Calculations on trigonal CdZnSi<sub>2</sub>O<sub>6</sub> [P3m1, #156] with mBJ yield a hole mass (harmonic mean over directions) of 1.613 m_e and a median energy of the optical transitions of 11.63 eV. With DFT (LDA), we obtain for murdochite-type Mg<sub>6</sub>MnO<sub>8</sub> a calculated band gap of 1.82 eV. Calculations on TiPt2Se3Te3 [P31m] with r2SCAN-L (remark: doubtful: it includes the strain energy of another functional's geometry) yield a formation energy of -0.54 eV per atom. With SevenNet-l3i5 (machine-learned potential), we obtain for tetragonal Ti<sub>4</sub>CoCu<sub>3</sub> [I4mm, #107] a volume of 14.1 Å³ per atom. With SCAN+rVV10, we obtain for cubic burnt lime (CaO) [Pm-3m, #221] (under 2 GPa pressure) an electron effective mass of 0.60 electron masses. When CaO (phase not stated) at ambient pressure is measured, the electron mass is 0.5 m_e (700 K, Hall mobility). With DFT-PBEsol, we obtain for orthorhombic InGaPAs [Pmn2<sub>1</sub>, #31] a volume of 24.0 Å³ per atom. With DFT-PBEsol, we obtain for tetragonal calcium metastannate (CaSnO<sub>3</sub>) [P4/mbm, #127] a calculated smallest direct gap of 2.368 eV. Calculations on rhombohedral Pb<sub>3</sub>Si<sub>13</sub> [R3m, #160] (under 6 GPa pressure) with DFT-r2SCAN yield a volume of 21.7 Å³ per atom. With rVV10, we obtain for monoclinic C<sub>10</sub>H<sub>24</sub>P<sub>2</sub>O<sub>4</sub> [C2/m, #12] a volume of 9.3 Å³ per atom. Calculations on monoclinic Co<sub>2</sub>Ni<sub>3</sub>Pd<sub>3</sub> [P2/m, #10] with DFT-PBEsol yield a magnetic moment of 0.82 μB per atom. Calculations on orthorhombic Mg<sub>5</sub>Ag<sub>3</sub> [Cmmm, #65] with DFT-PBEsol yield a volume of 18.5 Å³ per atom. Calculations on rhombohedral Pd<sub>4</sub>Ag [R-3m, #166] (+2% axial strain in the [11-20] direction) with DFT-r2SCAN yield a volume of 15.5 Å³ per atom. With mBJ, we obtain for CdS [P3m1] an electron effective mass of 0.25 electron masses. Measurements on CdS (P63mc) find an electron mass of 0.2 m_e (0 K). With DFT-HSE06, we obtain for tetragonal TiFe<sub>2</sub>CoNi [P4mm, #99] (at the lattice parameters of MnFe<sub>2</sub>CoNi) a density of states within about 0.2 eV of the Fermi level of 0.386 states/eV per atom, a spin polarisation near the Fermi level of -25.76 % and a largest spin moment on one atom of 3.097 μB. Calculations on orthorhombic C<sub>6</sub>H<sub>6</sub>O<sub>7</sub> [P2<sub>1</sub>2<sub>1</sub>2<sub>1</sub>, #19] (under 1.5 GPa pressure) with r2SCAN+D3(BJ) yield a longest distance from O to its first shell of neighbours of 1.424 Å and a change in volume of -5.978 %. Calculations on SnFe3 [Pm-3m] with DFT-PBEsol yield a magnetic moment of 1.62 μB per atom. In experiments on SnFe3 (P63/mmc), the net moment is 1.7 μB/atom (at 2 K, by SQUID magnetometry, on a single crystal). Calculations on tetragonal RuCo<sub>4</sub>Cu<sub>4</sub> [I4/mmm, #139] with DFT-PBEsol (remark: without LO-TO splitting) yield a highest zone-center phonon of 284 cm⁻¹. Calculations on monoclinic C<sub>2</sub>H<sub>6</sub>Ca [P2<sub>1</sub>/c, #14] with r2SCAN+D3(BJ) yield a density of 1.441 g/cm³, a mean distance to the nearest neighbour of 1.244 Å, a lattice constant a of 6.752 Å, a lattice constant b of 7.657 Å, a lattice constant c of 6.681 Å and a β of the conventional cell of 110.6 °. With r2SCAN+rVV10, we obtain for triclinic tetrathiafulvalene (C<sub>6</sub>H<sub>4</sub>S<sub>4</sub>) (under 0.5 GPa pressure) (remark: doubtful) an electron effective mass of 2.58 electron masses. With DFT-r2SCAN, we obtain for orthorhombic PbSn<sub>2</sub>HgSe<sub>4</sub> [Imma, #74] (Imma ordering, 62% unlike pairs) a formation energy of -0.39 eV per atom. Calculations on monoclinic Na<sub>2</sub>VS<sub>2</sub>F [C2/m, #12] with DFT-r2SCAN yield a largest spin moment on one atom of 1.664 μB. Calculations on tetragonal Ag<sub>2</sub>TlNbO<sub>4</sub> [I-42m, #121] with MS-PBEl yield a formation energy of -1.24 eV per atom. Calculations on tetragonal calcium dicarbide (CaC<sub>2</sub>) [I4/mmm, #139] with AM05 yield an electron effective mass of 0.44 electron masses. Calculations on monoclinic Mn<sub>2</sub>FePtNi<sub>8</sub> [Cm, #8] ((100) in-plane biaxial strain of -1.6%) with DFT-HSE06 yield a calculated band gap of 0.00 eV.